DFT results

compound & space group & case & theory & remark & result & experimental value \\
\hline
Co2Ga2Ge & P-3m1 & +2% biaxial strain in the (0001) plane & r2SCAN & - & strain perpendicular to the (0001) plane -1.075 % & - \\
MgCuSTe & P4/mmm & - & vdW-DF-cx & - & electronic DOS in a window of about ±0.2 eV centered on the Fermi energy 0.425 states/eV per atom; average Fermi velocity 4.980 10⁵ m/s & - \\
Cd2Zn2Se3Te & C2 & +1% biaxial strain in the (001) plane, other dimensions held & evGW0@r²SCAN & - & computed VBM–CBM gap 1.72 eV & - \\
Bi2SnGeSb2Te8 & Pm & - & LDA & - & electron effective mass m* 0.13 m_0 & - \\
CuAgN2C2O2 & P-1 & - & r²SCAN+D3(BJ) & - & computed VBM–CBM gap 1.92 eV & - \\
NaSr2Pb2B3N6 & Fmmm & - & r2SCAN & - & enthalpy of formation -0.72 eV per atom & - \\
GeSnO4 & C2 & - & r2SCAN & doubtful & hole effective mass (harmonic mean over directions) 4.562 m_0 & - \\
Ti3C2As & P6_3/mmc & (10-10) in-plane biaxial strain of -2% & PBEsol & - & electronic DOS in a window of about ±0.4 eV centered on the Fermi energy 0.405 states/eV per atom; E_strain 9.187 meV atom⁻¹; average of the two in-plane principal stresses (tension taken as positive) -6.793 GPa & - \\
HfZr3O8 & P422 & - & PBEsol & - & mean atomic volume 10.9 Å^3/atom & - \\
rocksalt niobium carbide & Fm-3m & - & SCAN & - & computed VBM–CBM gap 0.00 eV & band gap 0 eV (a metal, no gap) \\
In2Ga3As5 & Imm2 & - & HSE06 & - & computed lowest direct band-gap energy E_dir 0.750 eV & Ga0.6In0.4As (alloy, F-43m): band gap 0.9 eV (polycrystal, direct, n-type, extrapolated to 0 K, optical absorption) \\
Sc2In2P3F3 & C2 & - & GW (G0W0 from PBE) & - & computed lowest direct band-gap energy E_dir 1.377 eV & - \\
potassium cyanide & R3m & under 5 GPa pressure & TM & - & electron effective mass m* 0.77 m_0 & - \\
CdZn2O3 & P3m1 & - & MACE-MPA-0 (machine-learned potential) & - & mean atomic volume 13.8 Å^3/atom & - \\
GeTiO3 & P4mm & on the lattice of GeZrO3 & HLE17 & - & median of the optical transition energies 6.142 eV & - \\
EuCo4P3 & P4/mmm & - & PBEsol+SOC & - & net magnetic moment μ 0.85 Bohr magnetons per atom & - \\